DFT results

tetragonal RbNa2NbO4 (No. 121); r2SCAN; magnetic moment: 0.00 μB per atom
orthorhombic manganese niobate (No. 60); HSE06; volume: 11.8 Å³ per atom; vs experimental value: volume = 11.73 Å³/atom (diffraction)
CoAlSi (P21/m); r2SCAN; formation energy: -0.36 eV per atom
orthorhombic Y3Si5 (No. 43); r2SCAN; elongation of the equilibrium shape: 1.01; flatness of the equilibrium shape: 1.127; share of the equilibrium shape on its main form of face: 30 %; mean surface energy of the equilibrium shape: 1.07 J/m²; formation energy of a 5 nm particle: -0.548 eV per atom; sphericity of the equilibrium shape: 0.95
orthorhombic LuGa2 (No. 65); r2SCAN; volume: 19.4 Å³ per atom
wurtzite-kesterite Ag2ZnSiS4; derived from HSE06, and from the study of doping limits (r2SCAN, against HSE06's band edges); span between the two doping limits: 1.49 eV
trigonal BiSb2Te3 (No. 164); rev-vdW-DF2; magnetic moment: 0.00 μB per atom
quartz (silica) (No. 154); DD-RSH-CAM; calculated excess of the least direct gap over the band gap by DD-RSH-CAM: 0.30 eV
monoclinic copper chromium selenophosphate (No. 5); r2SCAN+rVV10; density: 4.88 g/cm³; energy above competing phases: -19 meV/atom; cohesive energy: 3.45 eV/atom
B32 NaIn, (1 1 1) surface plane; r2SCAN+rVV10; surface energy: 0.49 J/m²
cubic NiGaSi (No. 216); r2SCAN; magnetic moment: 0.00 μB per atom
orthorhombic HgCd2Se2S (No. 44), (0 1 0) surface plane; HSE06, as a correction to r2SCAN+rVV10; ionisation energy by HSE06: 6.28 eV; electron affinity by HSE06 at the most stable face: 5.19 eV
gallium antimonide; r2SCAN+rVV10; volume: 28.5 Å³ per atom
Zr3GeC (Cmcm); r2SCAN; shear modulus: 96 GPa; Young's modulus: 237 GPa
monoclinic AsTeSe4 (No. 12); r2SCAN+D4; density: 5.69 g/cm³; energy above competing phases: 78 meV/atom; states at Fermi level: 0.46 per eV per atom
tetragonal Ca2MgCu2 (No. 127); r2SCAN+rVV10; bulk modulus: 43 GPa